First-principles data

Crystal; Space group; Case; Theory; Remark; Result; experiment
C16H28CuN2O2; C2/c, no. 15; biaxially strained by -0.75% in the (100) plane; PBEsol+SOC; -; "largest single-site spin moment (m_max) 0.520 Bohr magnetons; magnitude of the largest atomic orbital magnetic moment 0.084 Bohr magnetons"; -
TlPrS2; R-3m; on the lattice of KPrS2; PBEsol+SOC; -; "largest single-site spin moment (m_max) 1.849 Bohr magnetons; magnitude of the largest atomic orbital magnetic moment 1.929 Bohr magnetons"; -
Y2Co6Al3B; P-6m2; -; optB88-vdW; doubtful; largest single-site spin moment (m_max) 0.000 Bohr magnetons; -
NaSrFe2F7; Imma; -; r²SCAN; -; largest single-site spin moment (m_max) 3.710 Bohr magnetons; -
CaV2O5; Pmmn, no. 59; -; GGA-PBEsol; not the ground state; largest single-site spin moment (m_max) 0.947 Bohr magnetons; -
C12H24MnN6O2S4; P21/c, no. 14; at a pressure of 2 GPa; HSE06+D3(BJ); -; largest single-site spin moment (m_max) 4.546 Bohr magnetons; -
TlCrO2Cl2; Pmm2, no. 25; ferromagnetic (010) sheets with alternating magnetization; r2SCAN+rVV10; -; "largest single-site spin moment (m_max) 2.587 Bohr magnetons; ΔE vs. ferromagnetic start 19.15 meV per Cr atom"; -
Ca2AlCrF10; P-1, no. 2; -; r²SCAN; -; largest single-site spin moment (m_max) 2.838 Bohr magnetons; -
NaCl-type NpP; -; -; PBEsol+SOC; -; "largest single-site spin moment (m_max) 2.820 Bohr magnetons; magnitude of the largest atomic orbital magnetic moment 3.337 Bohr magnetons"; ordered moment 2.2 μB (for Np)
FeCo4Pt; P6/mmm, no. 191; -; HSE; -; largest single-site spin moment (m_max) 3.329 Bohr magnetons; -
H2MnO2; C2/m, no. 12; -; rev-vdW-DF2; -; largest single-site spin moment (m_max) 4.467 Bohr magnetons; H2MnO2 (P-3m1): ordered moment 4.95 μB (for Mn, at a low temperature)
NaBaVF6; P312, no. 149; -; r2SCAN+SOC; -; "largest single-site spin moment (m_max) 1.858 Bohr magnetons; magnitude of the largest atomic orbital magnetic moment 0.026 Bohr magnetons"; -
Ca2MnSe3; Cmcm, no. 63; moments aligned ferromagnetically; MGGAC; -; largest single-site spin moment (m_max) 4.374 Bohr magnetons; -
U4Te3O4; I4/mmm, no. 139; -; PBEsol+U; -; largest single-site spin moment (m_max) 2.478 Bohr magnetons; -
MnSe; P63/mmc, no. 194; ↑↑↓↓; HSE; -; largest single-site spin moment (m_max) 4.322 Bohr magnetons; -
Sr2FeNbO6; C2/m; +2.4% uniaxial strain along [010]; r2SCAN+rVV10; not the ground state; "largest single-site spin moment (m_max) 4.053 Bohr magnetons; energy relative to the unstrained structure 5.307 meV/atom; σ_uniaxial (tensile > 0) 5.649 GPa"; -
Mn3N2; I4/mmm; +3% uniaxial strain along [001]; HSE; not the ground state; largest single-site spin moment (m_max) 3.428 Bohr magnetons; unstrained Mn3N2 (I4/mmm): ordered moment 3.4 μB (for Mn, 11 K, neutron powder diffraction)
BaCuCrF6; C2, no. 5; -; GGA-PBEsol; -; "largest single-site spin moment (m_max) 2.728 Bohr magnetons; median energy of optical transitions 7.853 eV"; -
Sr2VS4; I4/mmm, no. 139; -; HSE; -; largest single-site spin moment (m_max) 1.465 Bohr magnetons; -
Tb2O2Se; I4/mmm, no. 139; -; PBE0; -; largest single-site spin moment (m_max) 5.889 Bohr magnetons; Tb2O2Se (P-3m1): ordered moment 6.5 μB (for Tb, 1.5 K)
α-O; C2/m; started as C2/m; HSE06+D3(BJ); -; largest single-site spin moment (m_max) 0.830 Bohr magnetons; -
ReTe2Cl12; P-1, no. 2; under uniaxial strain of +2.4% in the [001] direction, other dimensions fixed; B1WC; -; largest single-site spin moment (m_max) 2.409 Bohr magnetons; -
CuSn3Zn2O6; Cmm2, no. 35; -; HSE06+D3(BJ); -; largest single-site spin moment (m_max) 0.683 Bohr magnetons; -
MnTiBr6; R-3, no. 148; -; r²SCAN; -; largest single-site spin moment (m_max) 4.468 Bohr magnetons; -
ZnNiO2; Pmmm, no. 47; -; LDA+U; -; largest single-site spin moment (m_max) 1.698 Bohr magnetons; -
SrV2MoO8; C2/m, no. 12; -2.25% (010) biaxial strain, out-of-plane dimension fixed; r²SCAN; -; "largest single-site spin moment (m_max) 1.358 Bohr magnetons; energy relative to the unstrained structure 9.305 meV/atom; mean in-plane stress σ∥ (positive = tensile) -4.237 GPa"; -
ZnVO3; C2/c; spins alternating (001) planes; r²SCAN; -; "largest single-site spin moment (m_max) 1.196 Bohr magnetons; energy difference E − EFM (reference initialized as FM) 43.23 meV per V atom"; -
CsKUBr6; F-43m, no. 216; biaxially strained by +1% in the (111) plane; HSE03; doubtful: the cells may be in different spin or electronic states, so their differences needn't come from the stated change; largest single-site spin moment (m_max) 2.043 Bohr magnetons; -
AgCrF5; Immm, no. 71; ferromagnetic (110) sheets with alternating magnetization; GGA-PBEsol; -; "largest single-site spin moment (m_max) 2.024 Bohr magnetons; ΔE vs. ferromagnetic start -12.27 meV per Cr atom"; -
Ba2MnO3; P-3m1, no. 164; at a pressure of 4 GPa; HSE03; -; largest single-site spin moment (m_max) 4.581 Bohr magnetons; -
K2FeSe2O6; R-3m, no. 166; -; B3LYP; -; largest single-site spin moment (m_max) 3.678 Bohr magnetons; -
spinel CoFe2O4; Fd-3m; at 3 GPa; r²SCAN; -; largest single-site spin moment (m_max) 4.129 Bohr magnetons; -